Simulation summary

- FeHfF6 in R-3: TM magnetization M 0.50 μB/atom
- rhombohedral CrCl3 in R-3: TPSS magnetization M 0.75 μB/atom; vs experimental value: saturation moment per atom 0.75 μB (rhombohedral low-temperature phase, in a saturating field, 2 K, magnetization)
- Cu2Ag2EuBaGe4 in C222, +1% uniaxial strain along [001]: PBEsol magnetization M 0.68 μB/atom
- SmAsO4 in I41/a: r2SCAN magnetization M 0.83 μB/atom
- InAl2Co5 in Cmmm: PBEsol magnetization M 0.56 μB/atom
- PbAu2Gd in Fm-3m: TASK magnetization M 1.79 μB/atom
- TiV4Cr in F-43m, on the lattice of TiV4W: PBEsol magnetization M 0.04 μB/atom
- IrCr5 in P4/mmm, -2% biaxial strain in the (100) plane: r2SCAN (remark: doubtful) magnetization M 0.50 μB/atom
- Ru3Mg2O8 in C2/m: LDA magnetization M 0.05 μB/atom
- Al4Pt3Ni3Co2 in Pm, at 15 GPa: v2-sregTM magnetization M 0.23 μB/atom
- Ni4CoMn2 in Imm2: HSE06 magnetization M 1.76 μB/atom
- Sn2Cu3Co3 in Amm2: PBEsol (remark: doubtful) magnetization M 0.22 μB/atom
- Pb3BiPu4 in Pm-3m: PBEsol+SOC (remark: not the ground state) magnetization M 2.36 μB/atom
- CrCs2ClBr5 in I4mm, -2.4% biaxial strain in the (001) plane: r²SCAN+SOC magnetization M 0.24 μB/atom
- MnNi3Al2 in P4/mmm: OFR2 magnetization M 0.73 μB/atom
- InPt6Cr in P4/mmm: PBEsol magnetization M 0.29 μB/atom
- Pt2VTiSe8 in P2/m: HSE06 magnetization M 0.10 μB/atom
- ZnPt4Cr in P4/mmm: PBEsol (remark: not the ground state) magnetization M 0.06 μB/atom
- Al2Fe3Ge in P-3m1, on the lattice of Fe3Al2Si: r2SCAN (remark: doubtful: the cells may be in different spin or electronic states, so their differences needn't come from the stated change) magnetization M 0.17 μB/atom
- InCoFe in I4mm: r2SCAN magnetization M 1.54 μB/atom
- Co5Ir2Pt3 in P3m1, +0.75% biaxial strain in the (0001) plane: r2SCAN magnetization M 1.15 μB/atom
- ReMoNb2S8 in P3m1: r2SCAN magnetization M 0.18 μB/atom
- Au7Co3 in C2/m: PBEsol magnetization M 0.55 μB/atom
- MoTiV2S8 in Pmm2: LDA magnetization M 0.09 μB/atom
- Mo2V2SeTe7 in P3m1: LDA+SOC magnetization M 0.13 μB/atom
- Ni9Co2Fe in P4/mmm, at 8 GPa: r2SCAN magnetization M 1.13 μB/atom
- PbFeBa2O6 in P4/mmm: PBEsol magnetization M 0.35 μB/atom
- Mn3Ge in Pm-3n: PBEsol+SOC (remark: doubtful) magnetization M 0.50 μB/atom; vs experimental value: Mn3Ge (D0_22, I4/mmm): saturation moment per atom 0.23 μB (298 K, composition Mn3.4Ge)
- NiPd6Co2 in Fmmm, -1.5% biaxial strain in the (001) plane: r2SCAN magnetization M 0.77 μB/atom
- VSe (vanadium(II) selenide) in P6_3/mmc, +1.2% biaxial strain in the (10-10) plane: HSE06 (remark: not the ground state) magnetization M 1.50 μB/atom
- orthorhombic CoMnSi in Pnma, +2% biaxial strain in the (001) plane: AM05 magnetization M 1.13 μB/atom
- SnMn in C2/m: HSE06 magnetization M 2.08 μB/atom